crystal	symmetry	system	experiment	theory	remark	result
RhCo	Fd-3m, no. 227	-	-	r²SCAN	doubtful: it includes the strain energy of another functional's geometry	relative energy vs. R-3m ordering -3.813 meV atom⁻¹
CaCu5	P6/mmm, no. 191	under biaxial strain of +0.5% in the (11-20) plane	-	GGA-PBE	-	mean density of states in a window of roughly ±0.2 eV centred on E_F 0.425 states/eV per atom
AgIn	P4/mmm, no. 123	under biaxial strain of -1% in the (100) plane	-	PET-OMat-S (machine-learned potential)	-	lowest optical phonon frequency at Γ (imaginary shown as negative) 72.66 cm^-1
HfSc3N4	Pm-3m, no. 221	uniaxial [001] strain of +3%, laterally clamped	-	GGA-PBE	-	mean density of states in a window of roughly ±0.2 eV centred on E_F 0.152 states/eV per atom; ΔE vs. the undeformed cell 12.32 meV atom⁻¹; σ (uniaxial, tension positive) 10.82 GPa
CsTiBr3	P63/mmc	-	-	HSEsol	-	maximum local spin moment 0.796 Bohr magnetons
IrAu3N	Pm-3m, no. 221	cell parameters taken from IrCu3N	-	DFT-LDA	-	mean density of states in a window of roughly ±0.2 eV centred on E_F 0.376 states/eV per atom
LiCrS2	C2/m, no. 12	uniaxial strain ∥ [001]: +0.5%	unstrained LiCrS2 (P-3m1): volume = 15.57 Å³/atom (diffraction)	MACE-MPA-0 (machine-learned potential)	-	cell volume per atom 16 Å3/atom
zinc blende cadmium monosulfide	-	-	CdS (F-43m): highest zone-centre phonon = 246 cm⁻¹ (film, 4.1 nm, 100 K, in situ resonant Raman)	revPBE+D3	without LO-TO splitting	top zone-centre optical mode 250 cm^-1